Calculated properties

PdCo3SiGe3 [Cm] by DFT-PBEsol → cell volume per atom 13 A^3/atom
tetragonal GaS (gallium monosulfide) [I4/mmm] by DFT-HSE06 → cell volume per atom 18 A^3/atom; vs experiment: GaS (P63/mmc): volume 21.57 Å³/atom (diffraction)
α-cristobalite SiO2 [P41212] by Vashishta (force field) → cell volume per atom 14 A^3/atom; vs experiment: volume 14.27 Å³/atom (296 K, diffraction)
monoclinic PtS₈SnV₂ [P2/m] by rVV10 → cell volume per atom 20 A^3/atom
MgLa3N [Pmmm] by optB86b-vdW → cell volume per atom 27 A^3/atom
tetragonal GaIn₄N₅ [I4̄], +2.4% biaxial strain in the (001) plane by DFT-HSE06 → cell volume per atom 15 A^3/atom
monoclinic GaN₃SiZn [Cc] by DFT-PBEsol → cell volume per atom 11 A^3/atom
Fe3Co2Ni7 [C2], +1% biaxial strain in the (001) plane by MEAM (force field) → cell volume per atom 11 A^3/atom
orthorhombic Al₅Lu₆Zn [Cmmm] by DFT-PBEsol → cell volume per atom 21 A^3/atom
FePt5 [C2/m], +2% biaxial strain in the (100) plane by MEAM (force field) → cell volume per atom 15 A^3/atom
monoclinic O₈Pd₂PtZn₂ [C2/m] by WC → cell volume per atom 11 A^3/atom
rhombohedral KP₃Zn₄ [R3̄m] by DFT-r2SCAN → cell volume per atom 20 A^3/atom; vs experiment: volume 20.19 Å³/atom (200 K, diffraction)